First-principles data

Compound	Space group	System	expt.	Theory	Remark	Result
monoclinic CDP (CsH2PO4)	P2_1	-	highest zone-centre phonon = 2680 cm⁻¹ (80 K, Raman)	GGA-PBEsol	without LO-TO splitting	highest Γ-point phonon frequency 2385 cm-1
cubic intermetallic MoTi	Pm-3m	-	-	BLYP	-	mean atomic volume 16.4 Å^3/atom
monoclinic CuCd2GaTe4 (copper cadmium gallium telluride)	Cm	-	-	MACE-MPA-0 (machine-learned potential)	-	softest optical mode frequency at q = 0 (negative if unstable) 33.01 cm-1
trigonal VSnSeTe3	P3m1	-	-	rev-vdW-DF2	-	total magnetic moment per atom 0.16 Bohr magnetons per atom
monoclinic TaWGeSi3	Cm	-	-	GGA-PBEsol	-	density of states within about 0.2 eV of the Fermi energy 0.237 states/eV per atom
alpha-yttrium	-	-	-	GGA-PBE	doubtful	mean Fermi velocity ⟨v_F⟩ 2.624 10⁵ m/s
orthorhombic ZrNbTaHfO8	Cmm2	uniaxial strain ∥ [100]: +1%	-	PET-OMat-S (machine-learned potential)	-	energy relative to the unstrained structure 1.364 meV atom⁻¹; applied uniaxial stress (σ > 0 for tension) 3.332 GPa
cotunnite-type strontium dihydride	-	-	volume = 14.93 Å³/atom (293 K, diffraction)	PW91	-	mean atomic volume 15.0 Å^3/atom
monoclinic Y2TaNbO8 (yttrium tantalum niobium oxide)	C2	-	-	r²SCAN	-	average electron effective mass 3.25 m0
tetragonal Rb4CuNiF8 (rubidium copper nickel fluoride)	I4/mcm	-	-	PBE+U	-	highest spin magnetic moment among all atomic sites 1.850 μ_B
orthorhombic nickel diantimonide (NiSb2)	Pnnm	ε_biax = +1.6% in the (010) plane	-	r²SCAN	-	softest optical mode frequency at q = 0 (negative if unstable) 84.78 cm-1
fluorite-type cobalt disilicide	Fm-3m	ε_biax = -2% in the (001) plane	-	PW91	-	softest optical mode frequency at q = 0 (negative if unstable) 315.0 cm-1
GeSi6C7	R3m	-0.5% uniaxial strain along [11-20]	-	GGA-PBE	-	mean atomic volume 10.7 Å^3/atom
triclinic CrCs2Ge3O9	P-1	-	-	r²SCAN	-	highest spin magnetic moment among all atomic sites 2.060 μ_B
hexagonal cadmium(II) sulfide	-	under 1 GPa	-	GGA-PBE	-	change in cell volume -1.776 %
orthorhombic TaSbS5	Cmcm	-	-	GGA-PBEsol	-	mean atomic volume 34.2 Å^3/atom
4H-SiC	P63mc	-2.4% biaxial strain in the (0001) plane	-	EDIP (force field)	-	softest optical mode frequency at q = 0 (negative if unstable) 206.7 cm-1
rhombohedral Nb4Te3 (niobium telluride)	R-3m	-	-	r2SCAN+rVV10	-	density of states within about 0.2 eV of the Fermi energy 0.924 states/eV per atom
Cu2CdTiS4	I-42m	-2.25% biaxial strain in the (110) plane	-	r²SCAN	-	mean atomic volume 19.6 Å^3/atom
monoclinic TaVO5 (tantalum vanadium oxide)	P2_1/m	under 6 GPa	-	r2SCAN+rVV10	doubtful	average electron effective mass 5.12 m0
orthorhombic Cd2HfO4 (cadmium hafnium oxide)	Pbam	-	-	GGA-PBE	without LO-TO splitting	highest Γ-point phonon frequency 632 cm-1
trigonal VAsCl	P3m1	-	-	PBE+D2	-	density of states within about 0.2 eV of the Fermi energy 0.664 states/eV per atom; DOS spin polarization near E_F -15.29 %; highest spin magnetic moment among all atomic sites 0.517 μ_B
orthorhombic Sn2GeSiO8	Cmmm	ε_biax = -1% in the (010) plane	-	rigid-ion Morse (force field)	-	energy relative to the unstrained structure 4.484 meV atom⁻¹; half-trace of the in-plane stress tensor (compression negative) -7.085 GPa
cubic strontium difluoride	Fm-3m	(001) biaxial strain, ε_∥ = +1.5%, ε_⊥ = 0	-	PBE+D3(BJ)	-	hole effective mass (harmonic mean over directions) 2.276 m0; energy relative to the unstrained structure 2.966 meV atom⁻¹; half-trace of the in-plane stress tensor (compression negative) 2.274 GPa